Compound & Space group & Case & Method & Result & lab value \\
\hline
Sc$_{3}$Ga$_{2}$Al$_{2}$N$_{7}$ & R3m, no. 160 & - & r2SCAN0 & theoretical E$_{g}$ (direct) 3.488 eV & - \\
ScIn$_{3}$AlN$_{5}$ & Imm2, no. 44 & - & mBJ & theoretical E$_{g}$ (direct) 1.593 eV & - \\
Ga$_{6}$BAs$_{7}$ & R3m, no. 160 & - & GW (G₀W₀@r2SCAN) & theoretical E$_{g}$ (direct) 0.662 eV & - \\
HfS$_{3}$ & P2$_{1}$/m, no. 11 & [100] axis strained by +3%, remaining dimensions unchanged & SCAN0 & theoretical E$_{g}$ (direct) 2.872 eV & HfS3 (monoclinic ZrSe3-type, P21/m): smallest direct gap 2.3 eV (nanostructure, UV-vis-NIR absorption) \\
monoclinic InNbO$_{4}$ & - & ε_[010] = +1%, uniaxial & HSE06 & theoretical E$_{g}$ (direct) 4.911 eV; median energy of optical transitions 8.835 eV & - \\
beta-TeO$_{2}$ & Pbca, no. 61 & -4.5% biaxial strain parallel to (001) & rev-vdW-DF2 & theoretical E$_{g}$ (direct) 1.961 eV & unstrained TeO2 (Pbca): optical gap 3.7 eV (optical absorption) \\
orthorhombic NaTaO3 & Pnma & - & PBEsol & theoretical E$_{g}$ (direct) 2.647 eV & band gap 3.91 eV \\
Cs$_{2}$AuCuTe$_{2}$ & C2/m, no. 12 & fixed Rb$_{2}$AuCuTe$_{2}$ cell & B3LYP & theoretical E$_{g}$ (direct) 2.775 eV & - \\
Ag$_{2}$AlGaS$_{4}$ & I$\bar{4}$2m, no. 121 & - & GW (G₀W₀@r2SCAN) & theoretical E$_{g}$ (direct) 2.378 eV & - \\
C$_{5}$N$_{4}$ & R3c, no. 161 & +2% biaxial strain parallel to (11$\bar{2}$0) & r2SCAN+D3(BJ) & theoretical E$_{g}$ (direct) 6.217 eV & - \\
RbSbF$_{4}$ & C2, no. 5 & fixed CsSbF$_{4}$ cell & DSH & theoretical E$_{g}$ (direct) 8.387 eV & - \\
Ga$_{3}$AlSe$_{2}$S$_{2}$ & P3m1, no. 156 & ε_[1$\bar{1}$00] = -1.2%, uniaxial & PBEsol+D3(BJ) & theoretical E$_{g}$ (direct) 1.712 eV & - \\
R-Nb$_{2}$O$_{5}$ & C2/m, no. 12 & ε_[001] = +1.2%, uniaxial & HSE06 & theoretical E$_{g}$ (direct) 4.569 eV; directionally averaged hole effective mass (harmonic mean) 1.905 m_0; ΔE vs. the undeformed cell 0.961 meV atom⁻¹; σ$_{uniaxial}$ (tensile > 0) 2.114 GPa & unstrained Nb2O5 (orthorhombic, Pbam): band gap 3.5 eV \\
C7H6N2 & P21 & at 2 GPa & sX-LDA & theoretical E$_{g}$ (direct) 3.980 eV & - \\
SrWO$_{4}$ & P2/c, no. 13 & ε_[001] = +1.5%, uniaxial & HSE06 & theoretical E$_{g}$ (direct) 4.851 eV & - \\
chalcopyrite ZnSnP$_{2}$ & I$\bar{4}$2d, no. 122 & +2% biaxial strain parallel to (001) & GLLB-SC & theoretical E$_{g}$ (direct) 1.365 eV & ZnSnP2 (chalcopyrite, I-42d): band gap 1.45 eV (300 K, direct, undoped) \\